Simulation summary

1. Cd4S3Te in P3m1, -3.6% biaxial strain in the (0001) plane, other dimensions held: WC theoretical band gap 0.00 eV
2. SnWS$_2$Te$_2$ in P3m1: r²SCAN+rVV10 theoretical band gap 0.00 eV
3. PtNi$_3$Al$_4$ in P4/mmm: vdW-DF-C09 theoretical band gap 0.00 eV
4. ordered HfS$_{0.5}$Se$_{1.5}$ in P1, on the lattice of Pt2SSe3: rev-vdW-DF2 theoretical band gap 0.00 eV [lab value: unstrained HfS0.5Se1.5 (alloy, P-3m1): band gap = 1.35 eV (300 K, optical absorption edge)]
5. SnGe$_6$SeTe$_6$ in Cm, +4.5% uniaxial strain along [100]: HSE06@PBE theoretical band gap 0.59 eV
6. Mg$_2$SnGeN$_4$ in Pc, +1.5% biaxial strain in the (100) plane, other dimensions held: PBEsol+D3 theoretical band gap 1.51 eV
7. L12 Fe$_3$Ga, no spin: DFT (PBEsol) theoretical band gap 0.00 eV
8. GeSi$_2$ in Cm, +2% uniaxial strain along [010]: GFN1-xTB (tight binding) theoretical band gap 0.25 eV
9. ScPO$_4$ in I$\bar{4}$: DFT (PBE) theoretical band gap 5.15 eV [lab value: ScPO4 (I41/amd): band gap = 7.2 eV]
10. Sr2ZrRuO6 in I4/m, -1% biaxial strain in the (001) plane: DFT (PBEsol) theoretical band gap 0.00 eV
11. cubic perovskite PbSnO$_3$, at 7.5 GPa: GW (G₀W₀@PBE) theoretical band gap 3.26 eV [lab value: PbSnO3 (Fd-3m) at ambient pressure: band gap = 2.8 eV (powder, UV-vis diffuse reflectance)]
12. Ta$_2$W$_2$MoS$_{10}$, two-dimensional crystal: DFT (r2SCAN) theoretical band gap 0.00 eV